Simulation summary

| Crystal | Space group | Method | Remark | Result | expt. |
|---|---|---|---|---|---|
| orthorhombic TbFeO3 | Pnma | revPBE+D3 | - | ε(0) 46.1 | static permittivity 21.7 (orthorhombic perovskite, single crystal, along c, 300 K, infrared reflectivity fit) |
| orthorhombic AlOCl | Pmmn | optB88-vdW | - | lattice parameter a 3.169 Å; b 3.635 Å; c-axis length 7.817 Å | a = 3.61, b = 3.62, c = 7.67 Å (diffraction, on the paper's own axes) |
| alpha-Li3BO3 | - | PBEsol | - | ε(0) 7.0 | static permittivity 5 (ceramic, approximate value, microwave frequency) |
| BaSi2O5 | Pnma | PBEsol | - | ε_inf 2.81 | - |
| CdSiP2 | I-42d | PBEsol, at 300 K with vibrations, on the crystal relaxed again in that | - | volume 21.1 Å3/atom | - |
| orthorhombic PbB4O7 | Pmn21 | PBE+D3 | - | lattice parameter a 10.883 Å; b 4.473 Å; c-axis length 4.264 Å | a = 10.86, b = 4.463, c = 4.251 Å (293 K, diffraction, on the paper's own axes) |
| cubic NdB6 | Pm-3m | RPBE | - | ΔHf -0.46 eV/atom | formation enthalpy -327 kJ/mol, or -0.484 eV per atom (at 298 K) |
| orthorhombic CsHoZnTe3 | Cmcm | RPBE | - | volume 40.1 Å3/atom | volume 35.31 Å³/atom (153 K, diffraction) |
| chalcopyrite CuInSe2 | I-42d | revPBE | - | volume 26.1 Å3/atom | volume 24.30 Å³/atom (293 K, diffraction) |
| cubic Na | Im-3m | r²SCAN+rVV10 | - | volume 37.3 Å3/atom | volume 39.49 Å³/atom (293 K, diffraction) |
| antifluorite Mg2Sn | Fm-3m | LAK | - | incompressibility 43 GPa | bulk modulus 41.3 GPa (Voigt average from measured stiffnesses) |
| alamosite (PbSiO3) | - | BEEF-vdW, with its ensemble's spread | - | ΔHf -2.20 eV/atom | formation enthalpy -273.83 kcal/mol, or -2.3749 eV/atom (alamosite) |
| barite (BaSO4) | - | PBE+D3 | of the electrons alone, at long wavelengths | n 1.69; birefringence Δn 0.0153 | refractive index 1.636 (barite), size of the birefringence 0.012 (barytes, at 589 nm, gamma minus alpha) |
| L12 Ni3Al | - | optB86b-vdW | - | magnetization M 0.18 μB/atom | saturation moment per atom 0.0575 μB (L12) |
| ferrite (Fe) | - | PBE0 | - | magnetization M 2.87 μB/atom | saturation moment per atom 2.2 μB (bcc, 0 K) |
| monoclinic K3Nb2AsSe11 | Cc | revPBE | - | calculated smallest direct band-gap energy Eg,dir 1.32 eV | - |
| NaV2O5 | Pmmn | BLYP | - | ΔHf -2.51 eV/atom | - |
| cubic GdB6 | Pm-3m | r²SCAN, Reuss's bound at 300 K | - | incompressibility 170 GPa | bulk modulus 190 GPa (single crystal, 298 K, X-ray compression) |
| zinc-blende CdSe | F-43m | HSEsol | - | isotropic shear modulus 17.0 GPa; aggregate Young's modulus 46.2 GPa; Poisson coefficient ν in the isotropic approximation 0.361; elastic constant C11 68.3 GPa; elastic constant C12 48.8 GPa; elastic constant C13 48.8 GPa | CdSe (F-43m): Young's modulus 53 GPa (film, on GaSb (211)B substrate, nanoindentation); CdSe (P63mc): shear modulus 15.3 GPa, Poisson's ratio 0.37 |
| monoclinic CrS | - | MS2 | - | volume 16.6 Å3/atom | CrS (P63/mmc): volume 14.81 Å³/atom (diffraction) |
| tetragonal LaCoGe3 | I4mm | MS2 | - | longitudinal sound velocity 5.00 km s⁻¹; vT 2.86 km s⁻¹; Debye temperature θD 360 K | - |
| hexagonal SrIn2As2 | P63/mmc | AM05 | - | calculated band gap Eg 0.00 eV | - |
| trigonal Cs3Sb2Br9 | P-3m1 | HSEsol | - | calculated band gap Eg 2.36 eV | optical gap 2.3 eV (powder) |
| tetragonal zircon BiVO4 | I41/amd | HSE06 | - | volume 14.3 Å3/atom | volume 14.63 Å³/atom (diffraction) |